Simulation summary

formula & symmetry & system & theory & remark & result & experimental value \\
\hline
LaYO$_3$ & P3m1 & - & DFT-PBEsol & - & lattice constant a 3.779 Å; lattice constant c 5.913 Å; density 6.263 g/cm³; mean distance to the nearest neighbour 2.305 Å; shortest distance between two atoms 2.196 Å & - \\
4H-SiC & P63mc & (10-10) surface, 8.0 Å film, hydrogen-capped & PBE0@PBE & - & computed band gap 4.43 eV & bulk SiC (4H, P63mc): band gap = 3.2 eV (300 K) \\
TiCo$_2$Mn & Fm-3m & (110) face, film 6.0 angstroms in thickness & DFT (LDA) & - & work function 4.79 eV & - \\
hexagonal Na$_3$Sb & P6$_3$/mmc & (0001) face, film 9.5 angstroms in thickness & DFT-PBEsol & - & ionization potential 2.85 eV & Na3Sb (P63/mmc): ionisation energy = 3.1 eV (film, photoelectric threshold energy, photoemission threshold) \\
low cristobalite (SiO$_2$) & - & (001) face, film 5.2 angstroms in thickness & HSE06@PBE & - & ionization potential 9.31 eV & SiO2 (amorphous): ionisation energy = 9.4 eV \\
AgCuS & Cmcm & Cd substituting for Cu, 1 in 8 & DFT-PBE & - & lattice constant a 3.987 Å; lattice constant b 7.009 Å; lattice constant c 8.644 Å; mean distance from the doped site to its 3 nearest neighbours 2.499 Å; change in volume per atom 5.000 % & - \\
ZrN & - & (10-10) surface slab, approx. thickness 8 Å, Hf instead of the outermost Zr & r²SCAN+rVV10 & - & density of states within about 0.2 eV of the Fermi level 0.358 states/eV per atom & - \\
CdHgTe$_2$ & P-4m2 & Bi-on-Cd substitution, 1 out of 8 & DFT-r2SCAN & - & computed widest gap near the Fermi level 0.577 eV; computed gap between filled and empty levels 0.000 eV & - \\
Sb$_2$SeTe$_2$ & - & atomically thin sheet & DFT-HSE06 & - & computed widest gap near the Fermi level 1.198 eV; computed gap between filled and empty levels 1.198 eV & - \\
TiWRu$_2$ & P4/mmm & (110) face, film 8.4 angstroms in thickness & DFT-PBE & - & surface energy 2.40 J/m² & - \\
CaMg$_2$Bi$_2$ & P-3m1 & (0001) face, film 7.6 angstroms in thickness & PBE0@PBE & - & ionization potential 4.54 eV & - \\
wurtzite AlN & - & (10-10) face, film 5.4 angstroms in thickness & PW91 & - & ionization potential 5.72 eV & AlN (P63mc): ionisation energy = 9.5 eV (air-exposed epitaxial film, unchanged after sputter and anneal, synchrotron ARUPS) \\
HfCoNiSi$_2$ & I-4m2 & (100) face, film 7.4 angstroms in thickness & DFT-PBEsol & - & work function 4.50 eV & - \\
Sn$_3$ZnO$_4$ & Pmm2 & - & DFT-r2SCAN & - & hole mass (harmonic mean over directions) 0.541 m_e & - \\
ZnCd$_4$Se$_5$ & Cm & - & DFT-PBE & - & mean electron mass 0.06 electron masses & - \\
BaZrO3 & I4/mcm & F substituting for O (site 1 of 2), 1 in 18 & DFT-PBE & doubtful & net spin moment of the cell 0.234 μB; largest spin moment on one atom 0.030 μB & - \\
PtGe$_4$ & P4/nbm & (101) face, film 7.6 angstroms in thickness & rev-vdW-DF2 & - & density of states within about 0.2 eV of the Fermi level 0.324 states/eV per atom & - \\
ZnSiN$_2$ & R3m & (11-20) face, film 6.1 angstroms in thickness & DFT-PBEsol & - & ionization potential 5.70 eV & - \\
SnPt2S3Se3 & Cm & - & MACE-MPA-0+D3(BJ) (machine-learned potential) & without LO-TO splitting & top optical phonon 326 cm⁻¹ & - \\
La$_4$N$_3$H$_3$ & P2/m & - & DFT-PBE & doubtful & hole mass (harmonic mean over directions) 1.253 m_e & - \\
Pt$_2$Ni$_2$Cd$_3$Sn$_3$ & Pm & - & MACE-MPA-0 (machine-learned potential) & - & bulk modulus 85 GPa & - \\
RbBiO3 & Pm-3m & - & revPBE & - & volume 16.6 Å³ per atom & - \\
NbBiCl & P3m1 & atomically thin sheet, 3L & DFT (LDA) & - & cleavage energy 0.13 J/m² & - \\
NaLiAsPN4 & I-4 & - & PET-MAD-S 1.6 (machine-learned potential) & - & volume 10.9 Å³ per atom & - \\
Hf$_4$C$_3$N & R-3m & S-on-C substitution (site 2 of 2), 1 out of 12 & DFT-r2SCAN & - & density of states within about 0.4 eV of the Fermi level 0.194 states/eV per atom & - \\
anatase TiO$_2$ & - & - & DFT-PBEsol & - & lattice constant a 3.770 Å; lattice constant c 9.552 Å & a = 3.784, c = 9.507 Å (anatase) \\
LuScAlN$_3$ & Imm2 & - & DFT-HSE06 & - & computed band gap 1.53 eV & - \\
orthorhombic Ag$_3$Sn & - & (100) face, film 4.8 angstroms in thickness & DFT-PBE & doubtful: it includes the strain energy of another functional's geometry & surface energy 0.66 J/m² & - \\
RbAlO$_2$ & Pna2$_1$ & - & MACE-MPA-0 (machine-learned potential) & - & volume 16.3 Å³ per atom & RbAlO2 (Fd-3m): volume = 15.47 Å³/atom (diffraction) \\
Cs$_2$PbSnBr$_5$Cl & Amm2 & - & DFT-PBEsol & - & mean distance from Cl to its 2 nearest neighbours 2.762 Å & - \\
NbV$_2$Si$_6$ & C222 & (001) face, film 19.2 angstroms in thickness & DFT-PBEsol & - & work function 4.34 eV & - \\
hcp Mg & P6$_3$/mmc & neutral monovacancy, 36 atoms per supercell & DFT-PBE & - & density of states within about 0.4 eV of the Fermi level 0.414 states/eV per atom & - \\